[rVV10] rhombohedral Y4Te3 (yttrium telluride) (space group R-3m): E_f = -1.05 eV per atom
[rSCAN] hexagonal ScP (scandium phosphide) (space group P63/mmc) (remark: doubtful: it includes the strain energy of another functional's geometry): E_f = -1.64 eV per atom; vs experimental value: ScP (Fm-3m): formation enthalpy -343 kJ/mol (298 K, Knudsen effusion at 1767-2209 K)
[AM05] rhombohedral K6CSe (space group R-3m): E_f = 0.20 eV per atom
[MACE-MPA-0 (machine-learned potential)] hexagonal Ta3PbS6 (tantalum lead sulfide) (space group P63/mcm): E_f = -1.06 eV per atom
[DFT (PBE)] hexagonal TaTiN2 (tantalum titanium nitride) (space group P-6) (remark: doubtful: it includes the strain energy of another functional's geometry): E_f = -1.36 eV per atom
[DFT (PBEsol)] monoclinic intermetallic CuAl3 (space group C2/m): E_f = -0.05 eV per atom
[vdW-DF-cx] In2Hf2O7 (space group C2/m) (remark: doubtful: it includes the strain energy of another functional's geometry): E_f = -2.70 eV per atom
[r2SCAN meta-GGA] trigonal ordered Hg0.5Zn0.5Te (space group P3m1) (remark: doubtful: it includes the strain energy of another functional's geometry): E_f = -0.37 eV per atom
[PBE+D3(BJ)] orthorhombic AlPS4 (space group I222): E_f = -0.65 eV per atom
[MACE-MPA-0 (machine-learned potential)] tetragonal BaNi2GaSi (barium nickel gallium silicide) (space group I4mm): E_f = -0.44 eV per atom
[SevenNet-l3i5 (machine-learned potential)] NiAs-type NiTe (space group P63/mmc): E_f = -0.21 eV per atom; vs experimental value: formation enthalpy -37.6 kJ/mol (NiAs type, 298 K)
[PBE+U] Mg2EuCo9 (space group P63/mmc): E_f = 0.05 eV per atom